a learned potential, harmonic, on a structure that the potential relaxed and DFT didn't gives titanium nickel hydride (Ti3NiH) [P4_2/mmc, No. 131] (element: H) a MLIP-predicted lowest ω_opt(Γ) (< 0 if imaginary) of 95 cm^-1, a highest zone-centre mode wavenumber from an ML force field neglecting LO/TO splitting of 1651 cm^-1, a minimum phonon frequency over cell-doubling q-points with a machine-learned interatomic potential (negative values denote imaginary frequencies) of 6 cm^-1, a MLIP minimum phonon frequency ω_min (negative if imaginary, otherwise 0) of 0 cm^-1, a highest phonon frequency from a machine-learned interatomic potential of 1661 cm^-1 and a MLIP-predicted mean phonon wavenumber of 425 cm^-1.

PET-MAD, harmonic (on a structure that the potential relaxed and DFT didn't) predicts that LaNiCuGe2 [I-4m2] has a MLIP-predicted lowest ω_opt(Γ) (< 0 if imaginary) of 52 cm^-1, a highest zone-centre mode wavenumber from an ML force field neglecting LO/TO splitting of 222 cm^-1, a minimum phonon frequency over cell-doubling q-points with a machine-learned interatomic potential (negative values denote imaginary frequencies) of 42 cm^-1, a MLIP minimum phonon frequency ω_min (negative if imaginary, otherwise 0) of 0 cm^-1, a highest phonon frequency from a machine-learned interatomic potential of 222 cm^-1 and a MLIP-predicted mean phonon wavenumber of 141 cm^-1.

PET-OMAD, harmonic (on a structure that the potential relaxed and DFT didn't) predicts that beryllium zinc tin arsenide (BeZnSn2As4) [I-4, No. 82] has a MLIP-predicted lowest ω_opt(Γ) (< 0 if imaginary) of 66 cm^-1, a highest zone-centre mode wavenumber from an ML force field neglecting LO/TO splitting of 509 cm^-1, a minimum phonon frequency over cell-doubling q-points with a machine-learned interatomic potential (negative values denote imaginary frequencies) of 46 cm^-1, a MLIP minimum phonon frequency ω_min (negative if imaginary, otherwise 0) of 0 cm^-1, a highest phonon frequency from a machine-learned interatomic potential of 514 cm^-1 and a MLIP-predicted mean phonon wavenumber of 192 cm^-1.

a learned potential, harmonic, on a structure that the potential relaxed and DFT didn't gives potassium copper sulfide (KCu3S2) [P-3m1, No. 164] (element: K) a MLIP-predicted lowest ω_opt(Γ) (< 0 if imaginary) of 70 cm^-1, a highest zone-centre mode wavenumber from an ML force field neglecting LO/TO splitting of 435 cm^-1, a minimum phonon frequency over cell-doubling q-points with a machine-learned interatomic potential (negative values denote imaginary frequencies) of 39 cm^-1, a MLIP minimum phonon frequency ω_min (negative if imaginary, otherwise 0) of 0 cm^-1, a highest phonon frequency from a machine-learned interatomic potential of 443 cm^-1 and a MLIP-predicted mean phonon wavenumber of 174 cm^-1.

PET-MAD, harmonic, on a structure that the potential relaxed and DFT didn't gives the Hf-Hg-Bi compound HfHgBi [P4/nmm, No. 129] a MLIP-predicted lowest ω_opt(Γ) (< 0 if imaginary) of 43 cm^-1, a highest zone-centre mode wavenumber from an ML force field neglecting LO/TO splitting of 133 cm^-1, a minimum phonon frequency over cell-doubling q-points with a machine-learned interatomic potential (negative values denote imaginary frequencies) of 20 cm^-1, a MLIP minimum phonon frequency ω_min (negative if imaginary, otherwise 0) of 0 cm^-1, a highest phonon frequency from a machine-learned interatomic potential of 136 cm^-1 and a MLIP-predicted mean phonon wavenumber of 80 cm^-1.

a learned potential, harmonic, on a structure that the potential relaxed and DFT didn't gives barium lead oxide (Ba3PbO5) [Amm2, No. 38] a MLIP-predicted lowest ω_opt(Γ) (< 0 if imaginary) of -38 cm^-1, a highest zone-centre mode wavenumber from an ML force field neglecting LO/TO splitting of 648 cm^-1, a minimum phonon frequency over cell-doubling q-points with a machine-learned interatomic potential (negative values denote imaginary frequencies) of -58 cm^-1, a MLIP minimum phonon frequency ω_min (negative if imaginary, otherwise 0) of -58 cm^-1 and a highest phonon frequency from a machine-learned interatomic potential of 740 cm^-1.

a learned potential, harmonic, on a structure that the potential relaxed and DFT didn't predicts that KNaLi2S2O8 [P3] has a MLIP-predicted lowest ω_opt(Γ) (< 0 if imaginary) of 99 cm^-1, a highest zone-centre mode wavenumber from an ML force field neglecting LO/TO splitting of 1232 cm^-1, a minimum phonon frequency over cell-doubling q-points with a machine-learned interatomic potential (negative values denote imaginary frequencies) of 40 cm^-1, a MLIP minimum phonon frequency ω_min (negative if imaginary, otherwise 0) of 0 cm^-1, a highest phonon frequency from a machine-learned interatomic potential of 1279 cm^-1 and a MLIP-predicted mean phonon wavenumber of 463 cm^-1.

PET-MAD, harmonic, on a structure that the potential relaxed and DFT didn't gives the K-Ag-Sn-Bi compound K4AgSnBi2 [Pma2, No. 28] a MLIP-predicted lowest ω_opt(Γ) (< 0 if imaginary) of -35 cm^-1, a highest zone-centre mode wavenumber from an ML force field neglecting LO/TO splitting of 168 cm^-1, a minimum phonon frequency over cell-doubling q-points with a machine-learned interatomic potential (negative values denote imaginary frequencies) of -37 cm^-1, a MLIP minimum phonon frequency ω_min (negative if imaginary, otherwise 0) of -37 cm^-1 and a highest phonon frequency from a machine-learned interatomic potential of 170 cm^-1.

PET-MAD, harmonic, on a structure that the potential relaxed and DFT didn't predicts that CaNa10P4O16 [P-42_1c, No. 114] has a MLIP-predicted lowest ω_opt(Γ) (< 0 if imaginary) of -97 cm^-1, a highest zone-centre mode wavenumber from an ML force field neglecting LO/TO splitting of 1084 cm^-1, a minimum phonon frequency over cell-doubling q-points with a machine-learned interatomic potential (negative values denote imaginary frequencies) of -98 cm^-1, a MLIP minimum phonon frequency ω_min (negative if imaginary, otherwise 0) of -98 cm^-1 and a highest phonon frequency from a machine-learned interatomic potential of 1105 cm^-1.

a learned potential, harmonic, on a structure that the potential relaxed and DFT didn't gives Y2IClO6 [P1, No. 1] (element: I) a MLIP-predicted lowest ω_opt(Γ) (< 0 if imaginary) of 12 cm^-1, a highest zone-centre mode wavenumber from an ML force field neglecting LO/TO splitting of 814 cm^-1, a minimum phonon frequency over cell-doubling q-points with a machine-learned interatomic potential (negative values denote imaginary frequencies) of 23 cm^-1, a MLIP minimum phonon frequency ω_min (negative if imaginary, otherwise 0) of 0 cm^-1, a highest phonon frequency from a machine-learned interatomic potential of 849 cm^-1 and a MLIP-predicted mean phonon wavenumber of 362 cm^-1.

a learned potential, harmonic, on a structure that the potential relaxed and DFT didn't predicts that Ru3Zr3As2P [P-62m, No. 189] has a MLIP-predicted lowest ω_opt(Γ) (< 0 if imaginary) of 65 cm^-1, a highest zone-centre mode wavenumber from an ML force field neglecting LO/TO splitting of 344 cm^-1, a minimum phonon frequency over cell-doubling q-points with a machine-learned interatomic potential (negative values denote imaginary frequencies) of 52 cm^-1, a MLIP minimum phonon frequency ω_min (negative if imaginary, otherwise 0) of 0 cm^-1, a highest phonon frequency from a machine-learned interatomic potential of 366 cm^-1 and a MLIP-predicted mean phonon wavenumber of 191 cm^-1.

a learned potential, harmonic, on a structure that the potential relaxed and DFT didn't predicts that Ca3(PO4)2 [R-3] has a MLIP-predicted lowest ω_opt(Γ) (< 0 if imaginary) of 70 cm^-1, a highest zone-centre mode wavenumber from an ML force field neglecting LO/TO splitting of 1123 cm^-1, a minimum phonon frequency over cell-doubling q-points with a machine-learned interatomic potential (negative values denote imaginary frequencies) of -21 cm^-1, a MLIP minimum phonon frequency ω_min (negative if imaginary, otherwise 0) of -21 cm^-1 and a highest phonon frequency from a machine-learned interatomic potential of 1236 cm^-1. Measurements on Ca3(PO4)2 (R-3m) find a highest zone-centre phonon of 1095 cm⁻¹ (powder, Raman).

a learned potential, harmonic, on a structure that the potential relaxed and DFT didn't predicts that barium hafnium vanadium oxide (BaHfV2O8) [P-3m1, No. 164] has a MLIP-predicted lowest ω_opt(Γ) (< 0 if imaginary) of 27 cm^-1, a highest zone-centre mode wavenumber from an ML force field neglecting LO/TO splitting of 995 cm^-1, a minimum phonon frequency over cell-doubling q-points with a machine-learned interatomic potential (negative values denote imaginary frequencies) of -40 cm^-1, a MLIP minimum phonon frequency ω_min (negative if imaginary, otherwise 0) of -40 cm^-1 and a highest phonon frequency from a machine-learned interatomic potential of 1028 cm^-1.

a learned potential, harmonic, on a structure that the potential relaxed and DFT didn't predicts that HP-SnPtLa has a MLIP-predicted lowest ω_opt(Γ) (< 0 if imaginary) of 71 cm^-1, a highest zone-centre mode wavenumber from an ML force field neglecting LO/TO splitting of 172 cm^-1, a minimum phonon frequency over cell-doubling q-points with a machine-learned interatomic potential (negative values denote imaginary frequencies) of 49 cm^-1, a MLIP minimum phonon frequency ω_min (negative if imaginary, otherwise 0) of 0 cm^-1, a highest phonon frequency from a machine-learned interatomic potential of 179 cm^-1 and a MLIP-predicted mean phonon wavenumber of 109 cm^-1.

a learned potential, harmonic, on a structure that the potential relaxed and DFT didn't gives tantalum nickel hydride (Ta3NiH4) [P4/mmm, No. 123] (element: H) a MLIP-predicted lowest ω_opt(Γ) (< 0 if imaginary) of 78 cm^-1, a highest zone-centre mode wavenumber from an ML force field neglecting LO/TO splitting of 1375 cm^-1, a minimum phonon frequency over cell-doubling q-points with a machine-learned interatomic potential (negative values denote imaginary frequencies) of -118 cm^-1, a MLIP minimum phonon frequency ω_min (negative if imaginary, otherwise 0) of -130 cm^-1 and a highest phonon frequency from a machine-learned interatomic potential of 1409 cm^-1.

PET-MAD, harmonic (on a structure that the potential relaxed and DFT didn't) predicts that calcium molybdenum hydride (CaMo2H6) [I4/mmm, No. 139] (element: H) has a MLIP-predicted lowest ω_opt(Γ) (< 0 if imaginary) of 157 cm^-1, a highest zone-centre mode wavenumber from an ML force field neglecting LO/TO splitting of 1407 cm^-1, a minimum phonon frequency over cell-doubling q-points with a machine-learned interatomic potential (negative values denote imaginary frequencies) of 63 cm^-1, a MLIP minimum phonon frequency ω_min (negative if imaginary, otherwise 0) of 0 cm^-1, a highest phonon frequency from a machine-learned interatomic potential of 1417 cm^-1 and a MLIP-predicted mean phonon wavenumber of 847 cm^-1.

a learned potential, harmonic, on a structure that the potential relaxed and DFT didn't predicts that scandium zirconium oxide (Sc2ZrO5) [P-1, No. 2] has a MLIP-predicted lowest ω_opt(Γ) (< 0 if imaginary) of 118 cm^-1, a highest zone-centre mode wavenumber from an ML force field neglecting LO/TO splitting of 741 cm^-1, a minimum phonon frequency over cell-doubling q-points with a machine-learned interatomic potential (negative values denote imaginary frequencies) of 71 cm^-1, a MLIP minimum phonon frequency ω_min (negative if imaginary, otherwise 0) of 0 cm^-1, a highest phonon frequency from a machine-learned interatomic potential of 814 cm^-1 and a MLIP-predicted mean phonon wavenumber of 386 cm^-1.

PET-OMat, harmonic, on a structure that the potential relaxed and DFT didn't gives sodium cobalt arsenide (NaCo2As2) [I4/mmm, No. 139] (element: Na) a MLIP-predicted lowest ω_opt(Γ) (< 0 if imaginary) of 115 cm^-1, a highest zone-centre mode wavenumber from an ML force field neglecting LO/TO splitting of 305 cm^-1, a minimum phonon frequency over cell-doubling q-points with a machine-learned interatomic potential (negative values denote imaginary frequencies) of 27 cm^-1, a MLIP minimum phonon frequency ω_min (negative if imaginary, otherwise 0) of 0 cm^-1, a highest phonon frequency from a machine-learned interatomic potential of 316 cm^-1 and a MLIP-predicted mean phonon wavenumber of 182 cm^-1.

a learned potential, harmonic, on a structure that the potential relaxed and DFT didn't gives magnesium zirconium germanide (MgZrGe) [Pnma, No. 62] (element: Ge) a MLIP-predicted lowest ω_opt(Γ) (< 0 if imaginary) of 106 cm^-1, a highest zone-centre mode wavenumber from an ML force field neglecting LO/TO splitting of 321 cm^-1, a minimum phonon frequency over cell-doubling q-points with a machine-learned interatomic potential (negative values denote imaginary frequencies) of 64 cm^-1, a MLIP minimum phonon frequency ω_min (negative if imaginary, otherwise 0) of 0 cm^-1, a highest phonon frequency from a machine-learned interatomic potential of 325 cm^-1 and a MLIP-predicted mean phonon wavenumber of 195 cm^-1.

PET-MAD, harmonic (on a structure that the potential relaxed and DFT didn't) gives HgLiBS3 [Cc, No. 9] a MLIP-predicted lowest ω_opt(Γ) (< 0 if imaginary) of 29 cm^-1, a highest zone-centre mode wavenumber from an ML force field neglecting LO/TO splitting of 851 cm^-1, a minimum phonon frequency over cell-doubling q-points with a machine-learned interatomic potential (negative values denote imaginary frequencies) of 21 cm^-1, a MLIP minimum phonon frequency ω_min (negative if imaginary, otherwise 0) of 0 cm^-1, a highest phonon frequency from a machine-learned interatomic potential of 903 cm^-1 and a MLIP-predicted mean phonon wavenumber of 296 cm^-1.

PET-MAD, harmonic (on a structure that the potential relaxed and DFT didn't) predicts that γ-TiH [P4_2/mmc, No. 131] (element: Ti) has a MLIP-predicted lowest ω_opt(Γ) (< 0 if imaginary) of 240 cm^-1, a highest zone-centre mode wavenumber from an ML force field neglecting LO/TO splitting of 1545 cm^-1, a minimum phonon frequency over cell-doubling q-points with a machine-learned interatomic potential (negative values denote imaginary frequencies) of 143 cm^-1, a MLIP minimum phonon frequency ω_min (negative if imaginary, otherwise 0) of 0 cm^-1, a highest phonon frequency from a machine-learned interatomic potential of 1546 cm^-1 and a MLIP-predicted mean phonon wavenumber of 785 cm^-1.

a learned potential, harmonic, on a structure that the potential relaxed and DFT didn't predicts that KTa3O5F6 [R32] has a MLIP-predicted lowest ω_opt(Γ) (< 0 if imaginary) of 82 cm^-1, a highest zone-centre mode wavenumber from an ML force field neglecting LO/TO splitting of 904 cm^-1, a minimum phonon frequency over cell-doubling q-points with a machine-learned interatomic potential (negative values denote imaginary frequencies) of -30 cm^-1, a MLIP minimum phonon frequency ω_min (negative if imaginary, otherwise 0) of -43 cm^-1 and a highest phonon frequency from a machine-learned interatomic potential of 925 cm^-1.

a learned potential, harmonic, on a structure that the potential relaxed and DFT didn't gives ZrVO3(PO4) [P213] a MLIP-predicted lowest ω_opt(Γ) (< 0 if imaginary) of 45 cm^-1, a highest zone-centre mode wavenumber from an ML force field neglecting LO/TO splitting of 1208 cm^-1, a minimum phonon frequency over cell-doubling q-points with a machine-learned interatomic potential (negative values denote imaginary frequencies) of -36 cm^-1, a MLIP minimum phonon frequency ω_min (negative if imaginary, otherwise 0) of -36 cm^-1 and a highest phonon frequency from a machine-learned interatomic potential of 1231 cm^-1.

a learned potential, harmonic, on a structure that the potential relaxed and DFT didn't gives sodium bismuth fluoride (NaBiF4) [P4/mmm, No. 123] (element: Na) a MLIP-predicted lowest ω_opt(Γ) (< 0 if imaginary) of 22 cm^-1, a highest zone-centre mode wavenumber from an ML force field neglecting LO/TO splitting of 393 cm^-1, a minimum phonon frequency over cell-doubling q-points with a machine-learned interatomic potential (negative values denote imaginary frequencies) of -58 cm^-1, a MLIP minimum phonon frequency ω_min (negative if imaginary, otherwise 0) of -58 cm^-1 and a highest phonon frequency from a machine-learned interatomic potential of 458 cm^-1.

a learned potential, harmonic, on a structure that the potential relaxed and DFT didn't predicts that LiV2H6 [Immm] (element: H) has a MLIP-predicted lowest ω_opt(Γ) (< 0 if imaginary) of 206 cm^-1, a highest zone-centre mode wavenumber from an ML force field neglecting LO/TO splitting of 1480 cm^-1, a minimum phonon frequency over cell-doubling q-points with a machine-learned interatomic potential (negative values denote imaginary frequencies) of 138 cm^-1, a MLIP minimum phonon frequency ω_min (negative if imaginary, otherwise 0) of 0 cm^-1, a highest phonon frequency from a machine-learned interatomic potential of 1484 cm^-1 and a MLIP-predicted mean phonon wavenumber of 900 cm^-1.

PET-MAD, harmonic (on a structure that the potential relaxed and DFT didn't) gives PbICl [P4/nmm] a MLIP-predicted lowest ω_opt(Γ) (< 0 if imaginary) of -19 cm^-1, a highest zone-centre mode wavenumber from an ML force field neglecting LO/TO splitting of 209 cm^-1, a minimum phonon frequency over cell-doubling q-points with a machine-learned interatomic potential (negative values denote imaginary frequencies) of -26 cm^-1, a MLIP minimum phonon frequency ω_min (negative if imaginary, otherwise 0) of -26 cm^-1 and a highest phonon frequency from a machine-learned interatomic potential of 226 cm^-1.

a learned potential, harmonic, on a structure that the potential relaxed and DFT didn't gives the Cs-Sr-Au compound CsSrAu4 [P6/mmm, No. 191] (element: Au) a MLIP-predicted lowest ω_opt(Γ) (< 0 if imaginary) of 37 cm^-1, a highest zone-centre mode wavenumber from an ML force field neglecting LO/TO splitting of 127 cm^-1, a minimum phonon frequency over cell-doubling q-points with a machine-learned interatomic potential (negative values denote imaginary frequencies) of -12 cm^-1 and a highest phonon frequency from a machine-learned interatomic potential of 138 cm^-1.

a learned potential, harmonic, on a structure that the potential relaxed and DFT didn't gives ScZr2Ga2 [P4/mbm] a MLIP-predicted lowest ω_opt(Γ) (< 0 if imaginary) of 108 cm^-1, a highest zone-centre mode wavenumber from an ML force field neglecting LO/TO splitting of 246 cm^-1, a minimum phonon frequency over cell-doubling q-points with a machine-learned interatomic potential (negative values denote imaginary frequencies) of 48 cm^-1, a MLIP minimum phonon frequency ω_min (negative if imaginary, otherwise 0) of 0 cm^-1, a highest phonon frequency from a machine-learned interatomic potential of 251 cm^-1 and a MLIP-predicted mean phonon wavenumber of 161 cm^-1.

PET-MAD, harmonic (on a structure that the potential relaxed and DFT didn't) predicts that RbLi6Te [P4/mmm] (element: Rb) has a MLIP-predicted lowest ω_opt(Γ) (< 0 if imaginary) of 37 cm^-1, a highest zone-centre mode wavenumber from an ML force field neglecting LO/TO splitting of 306 cm^-1, a minimum phonon frequency over cell-doubling q-points with a machine-learned interatomic potential (negative values denote imaginary frequencies) of -43 cm^-1, a MLIP minimum phonon frequency ω_min (negative if imaginary, otherwise 0) of -43 cm^-1 and a highest phonon frequency from a machine-learned interatomic potential of 349 cm^-1.

a learned potential, harmonic, on a structure that the potential relaxed and DFT didn't gives vanadium oxide (V2O5) [C2/c, No. 15] a MLIP-predicted lowest ω_opt(Γ) (< 0 if imaginary) of -193 cm^-1, a highest zone-centre mode wavenumber from an ML force field neglecting LO/TO splitting of 950 cm^-1, a minimum phonon frequency over cell-doubling q-points with a machine-learned interatomic potential (negative values denote imaginary frequencies) of -122 cm^-1, a MLIP minimum phonon frequency ω_min (negative if imaginary, otherwise 0) of -193 cm^-1 and a highest phonon frequency from a machine-learned interatomic potential of 981 cm^-1. In the lab, V2O5 (layered V2O5 (PDF 41-1426), Pmmn) shows a highest zone-centre phonon of 996 cm⁻¹ (powder, operando Raman spectroscopy).

a learned potential, harmonic, on a structure that the potential relaxed and DFT didn't predicts that ScGeH [Cmcm] (element: H) has a MLIP-predicted lowest ω_opt(Γ) (< 0 if imaginary) of 95 cm^-1, a highest zone-centre mode wavenumber from an ML force field neglecting LO/TO splitting of 927 cm^-1, a minimum phonon frequency over cell-doubling q-points with a machine-learned interatomic potential (negative values denote imaginary frequencies) of 67 cm^-1, a MLIP minimum phonon frequency ω_min (negative if imaginary, otherwise 0) of 0 cm^-1, a highest phonon frequency from a machine-learned interatomic potential of 988 cm^-1 and a MLIP-predicted mean phonon wavenumber of 420 cm^-1.

a learned potential, harmonic, on a structure that the potential relaxed and DFT didn't gives Ta3Mo3BeSn2 [P-62m] (element: Sn) a MLIP-predicted lowest ω_opt(Γ) (< 0 if imaginary) of 83 cm^-1, a highest zone-centre mode wavenumber from an ML force field neglecting LO/TO splitting of 611 cm^-1, a minimum phonon frequency over cell-doubling q-points with a machine-learned interatomic potential (negative values denote imaginary frequencies) of 44 cm^-1, a MLIP minimum phonon frequency ω_min (negative if imaginary, otherwise 0) of 0 cm^-1, a highest phonon frequency from a machine-learned interatomic potential of 617 cm^-1 and a MLIP-predicted mean phonon wavenumber of 207 cm^-1.